Calculated properties

SevenNet-l3i5 (machine-learned potential) gives orthorhombic TiNi$_5$ (Cmmm) (+0.75% isotropic strain within the (001) plane) a cell volume per atom of 11.4 Å3/atom.
Experimentally, unstrained C24H20Si (P-421c) has a volume of 10.29 Å³/atom (293 K, diffraction). r2SCAN+D3(BJ) predicts that C24H20Si (P-421c) (-1% biaxial strain in the (110) plane) (remark: doubtful: the cell isn't fully relaxed) has a cell volume per atom of 9.4 Å3/atom.